crystal, symmetry, system, functional, remark, result, expt.
Al3Ga4N3As4, "R3m, No. 160", -, PET-MAD-S 1.6 (machine-learned potential), -, elastic constant C44 45.19 GPa, -
Pt3Co2Fe2, "I4mm, No. 107", -, EAM (force field), doubtful: it relaxed to a cell whose proportions differ from the given one's by over 8%, elastic constant C44 107.1 GPa, -
InBP2, P-4m2, -, PET-OMAD-S (machine-learned potential), -, elastic constant C44 76.94 GPa; Poisson's ratio (Hill average) 0.267; Vickers hardness (empirical estimate) 8.319 GPa; longitudinal speed of sound in a polycrystal 6.247 km/s; transverse speed of sound in a polycrystal 3.522 km/s; elastic Debye temperature 449.0 K, -
fcc copper, -, -, PBEsol, -, elastic constant C44 92.55 GPa; Poisson's ratio (Hill average) 0.341; longitudinal speed of sound in a polycrystal 5.128 km/s; transverse speed of sound in a polycrystal 2.518 km/s; elastic Debye temperature 374.8 K, "C44 = 75 GPa (from elastic measurements), Poisson's ratio = 0.35 (fcc), longitudinal speed of sound = 4760 m/s, or 4.76 km/s (298 K, annealed), transverse speed of sound = 2.27 km/s (298 K), Debye temperature = 345 K (approximate)"
Sn2Pb3Ge5, I-4m2, -, PET-OMat-S (machine-learned potential), -, elastic constant C44 29.15 GPa; Poisson's ratio (Hill average) 0.271; longitudinal speed of sound in a polycrystal 3.319 km/s; transverse speed of sound in a polycrystal 1.861 km/s; elastic Debye temperature 194.0 K, -
InGaAl3N5, R3m, -, MACE-MPA-0 (machine-learned potential), -, elastic constant C44 74.85 GPa; Poisson's ratio (Hill average) 0.277; Vickers hardness (empirical estimate) 13.77 GPa; longitudinal speed of sound in a polycrystal 7.911 km/s; transverse speed of sound in a polycrystal 4.396 km/s; elastic Debye temperature 640.2 K, -
niobium arsenide (NbAs), "I41md, No. 109", same cell size and shape as NbP, PBE, -, elastic constant C44 94.34 GPa; Poisson's ratio (Hill average) 0.316; longitudinal speed of sound in a polycrystal 6.727 km/s; transverse speed of sound in a polycrystal 3.490 km/s; elastic Debye temperature 461.6 K, "unstrained NbAs (Weyl semimetal phase, I41md): Debye temperature = 450 K (single crystal, calorimetric, thermal relaxation calorimetry)"
CsCdSb, P4/nmm, -, PET-OMAD-S (machine-learned potential), -, elastic constant C44 9.97 GPa; Poisson's ratio (Hill average) 0.237; longitudinal speed of sound in a polycrystal 2.404 km/s; transverse speed of sound in a polycrystal 1.411 km/s; elastic Debye temperature 142.0 K, -
MnCaSSe, "R3m, No. 160", -, PET-OMat-S (machine-learned potential), not the ground state, elastic constant C44 30.68 GPa; Poisson's ratio (Hill average) 0.296; longitudinal speed of sound in a polycrystal 5.019 km/s; transverse speed of sound in a polycrystal 2.701 km/s; elastic Debye temperature 321.9 K, -
RhPt2Ni, P3m1, -, PET-OMat-S (machine-learned potential), -, elastic constant C44 22.78 GPa; Poisson's ratio (Hill average) 0.391; longitudinal speed of sound in a polycrystal 4.266 km/s; transverse speed of sound in a polycrystal 1.807 km/s; elastic Debye temperature 250.6 K, -
PbGe11, "P3m1, No. 156", -, PET-OMAD-S (machine-learned potential), -, elastic constant C44 26.80 GPa, -
ZnBaC2O6, "R-3m, No. 166", -, MACE-MPA-0 (machine-learned potential), -, elastic constant C44 12.60 GPa; Poisson's ratio (Hill average) 0.348; longitudinal speed of sound in a polycrystal 5.101 km/s; transverse speed of sound in a polycrystal 2.464 km/s; elastic Debye temperature 351.0 K, -
Ni3Ta3Ge2Si, "P-6, No. 174", -, MACE-MPA-0 (machine-learned potential), -, elastic constant C44 134.7 GPa, -
Zn2Cd4SSe5, "P3m1, No. 156", -, Stillinger-Weber (force field), -, elastic constant C44 26.64 GPa; Poisson's ratio (Hill average) 0.273; longitudinal speed of sound in a polycrystal 4.305 km/s; transverse speed of sound in a polycrystal 2.406 km/s; elastic Debye temperature 271.1 K, -
In4GaNAs4, I-4m2, -, PET-OMAD-S (machine-learned potential), -, elastic constant C44 35.59 GPa, -
TlAgScMg, "F-43m, No. 216", -, PBE, -, elastic constant C44 43.21 GPa; Poisson's ratio (Hill average) 0.314; longitudinal speed of sound in a polycrystal 3.648 km/s; transverse speed of sound in a polycrystal 1.899 km/s; elastic Debye temperature 228.9 K, -